At the PBEsol level, a freestanding sheet of Ta2PdSe6 shows an a-axis lattice constant of 3.348 Å, a b-axis lattice constant of 18.75 Å and a thickness between the outermost atoms of 3.908 Å. At the LDA level, the point defect P_{C} in TaNbCN in R3m, No. 160 (1 in 7) shows a density of electronic states g(E) within roughly 0.4 eV on either side of the Fermi level of 0.383 states/eV per atom. According to SevenNet-l3i5+D3(BJ) (machine-learned potential), K3NaSe2 in P-4m2 has a mean atomic volume of 34 Å3/atom. In the lab, GaTe (P63/mmc) shows a smallest direct gap of 1.45 eV (film, optical transmission). According to PBE+D3(BJ), a freestanding sheet of GaTe in R3m, No. 160 (1 layer) has a theoretical minimum direct energy gap of 1.916 eV.